First-principles data

HfSbTe4 in #10; r2SCAN+rVV10; magnetic moment per atom: 0.00 Bohr magnetons per atom
WCa3O6 in #148; G0W0 from r2SCAN; one-shot GW band gap: 5.58 eV [experimental value: WCa3O6 (P21/c): band gap = 3.6 eV (powder, diffuse reflectance)]
Pt3Ni13Sc6Si7 in #160; DFT (r2SCAN); G: 82 GPa; modulus of elasticity in tension: 212 GPa
Mg2PN3 in #36; DFT (r2SCAN); bulk modulus B0: 162 GPa